crystal & space group & case & method & remark & result & measured \\
\hline
SrSe₄ & C2/c, No. 15 & - & r2SCAN & - & calculated smallest valence-to-conduction band gap at the same k-point 0.746 eV & - \\
C₃₀H₃₆Br₂N₂O₄ & P-1, No. 2 & external pressure of 0.5 GPa & rVV10 & doubtful: the cell isn't fully relaxed & average electron effective mass 3.38 mₑ & - \\
Fe₂P₂O₇ & C2/m, No. 12 & uniaxially strained by -0.5% along [010] & HSE06 & - & maximum site-projected spin moment 3.725 μB; energy relative to the unstrained structure 0.169 meV atom⁻¹; uniaxial stress σ (positive in tension) -0.651 GPa & - \\
CaTl2Se2O8 & R-3m & - & HSE06 & - & calculated E_gap 5.47 eV & - \\
AmP & Fm-3m & - & LDA & - & mean atomic volume 21.6 Å³/atom & volume = 23.29 Å³/atom (diffraction) \\
NbW8 & I4/mmm & - & GFN1-xTB (tight binding) & - & B0 297 GPa & - \\
Fe6PtPdAg2 & P4mm & on the lattice of Fe6PtPdNi2 & HSE06 & - & electronic density of states near the Fermi level (within about 0.2 eV) 0.361 states/eV per atom; maximum site-projected spin moment 3.370 μB & - \\
ScNbO₄ & Cmmm, No. 65 & - & WC & - & directionally averaged hole effective mass (harmonic mean) 2.070 mₑ & - \\
Ru5Ir & Cmmm & - & PBEsol & - & electronic density of states near the Fermi level (within about 0.2 eV) 0.980 states/eV per atom & - \\
Zr₆Co₄AgAu & I4/mmm, No. 139 & +1% [001] uniaxial strain, lateral dimensions fixed & HSE06 & - & calculated E_gap 0.00 eV & - \\
Au₂Ag₃ & I4/mmm, No. 139 & - & SevenNet-l3i5 (machine-learned potential) & - & mean atomic volume 18.1 Å³/atom & - \\
RuPt₂Ni₂Co₅ & P4mm, No. 99 & - & PBEsol & - & E_f 0.15 eV atom⁻¹ & - \\
Cu2CdGeS2Te2 & Ama2 & +1.6% biaxial strain in the (100) plane & r2SCAN & - & mean atomic volume 24.5 Å³/atom & - \\
ordered Hg₀.₅Zn₀.₅S₀.₅Se₀.₅ & R3m, No. 160 & - & r2SCAN & doubtful: it includes the strain energy of another functional's geometry & E_f -0.53 eV atom⁻¹ & - \\
In₂NP & Cm, No. 8 & - & HSE03 & - & calculated E_gap 0.00 eV & - \\
ordered In₀.₆Ga₀.₄P₀.₆Sb₀.₄ & Imm2, No. 44 & - & HSE06 & - & calculated smallest valence-to-conduction band gap at the same k-point 0.513 eV & - \\
chalcopyrite CdSiAs2 & I-42d & -0.75% biaxial strain in the (100) plane & PET-OMat-S (machine-learned potential) & - & mean atomic volume 24.6 Å³/atom & - \\
ordered Cs₀.₅Na₀.₅MgSb₀.₇₅As₀.₂₅ & I4mm, No. 107 & - & HISS & - & mean atomic volume 33.1 Å³/atom & - \\
ordered Sn₀.₅Si₂.₅C & Pmm2, No. 25 & strained +5.4% in shear between [010] and [100] & r2SCAN & - & electronic density of states near the Fermi level (within about 0.2 eV) 0.262 states/eV per atom; energy relative to the unstrained structure 11.11 meV atom⁻¹; shear stress τ 4.302 GPa & - \\
HgSnSeTe & Amm2, No. 38 & - & MACE-MPA-0 (machine-learned potential) & doubtful: it includes the strain energy of another functional's geometry & E_f -0.14 eV atom⁻¹ & - \\
TaMnGa & I4mm & - & PBEsol & - & lowest zone-center optical phonon frequency (negative if imaginary) 157.6 cm^-1 & - \\
Nb₂WVO₈ & Cmmm, No. 65 & - & PBEsol & not the ground state; doubtful & lowest zone-center optical phonon frequency (negative if imaginary) -84.97 cm^-1 & - \\
Mg3MnO4 & Pmmm & -0.8% biaxial strain in the (010) plane & HSE06 & - & calculated E_gap 3.90 eV & - \\
C₁₂H₄Cl₄S₄ & P2₁/c, No. 14 & - & r²SCAN+D3(BJ) & - & calculated smallest valence-to-conduction band gap at the same k-point 2.325 eV & - \\
Ca₂Pt₂In & C2/c, No. 15 & - & SevenNet-0 (machine-learned potential) & - & mean atomic volume 23.4 Å³/atom & - \\
VS & I4₁md, No. 109 & in the NbS lattice & vdW-DF3-opt2 & - & electronic density of states near the Fermi level (within about 0.2 eV) 1.142 states/eV per atom; Fermi velocity averaged over the Fermi surface 2.138 10⁵ m/s & - \\
MgCu₂TiSe₄ & I-4, No. 82 & in the MgCu₂TiS₄ lattice & r2SCAN & - & calculated smallest valence-to-conduction band gap at the same k-point 1.500 eV & - \\
Cs6OSe2 & P-3m1 & at 1 GPa & RS-DDH & - & calculated smallest valence-to-conduction band gap at the same k-point 3.588 eV & - \\
ordered W₀.₅Mo₀.₅Pt & Cmmm, No. 65 & - & BEEF-vdW & - & electronic density of states near the Fermi level (within about 0.2 eV) 0.862 states/eV per atom; Fermi velocity averaged over the Fermi surface 3.706 10⁵ m/s; VRH shear modulus G 140.4 GPa; Hill Young's modulus EH 358.9 GPa; Voigt-Reuss-Hill Poisson ratio ν_VRH 0.279; longitudinal sound speed in the polycrystalline material 5.070 km/s & - \\
In2B4PSb5 & P3m1 & - & vdW-DF-cx & doubtful: it includes the strain energy of another functional's geometry & E_f 0.33 eV atom⁻¹ & - \\
AsSI & P-1, No. 2 & - & vdW-DF & - & calculated smallest valence-to-conduction band gap at the same k-point 1.470 eV & - \\
Tl₂SnSeTe & P2₁/m, No. 11 & in the K₂SnSeTe lattice & PBEsol & doubtful & strong-absorption edge at α = 10 × 10⁴ cm⁻¹ 1.019 eV; reflectance at 589 nm 46.13 % & - \\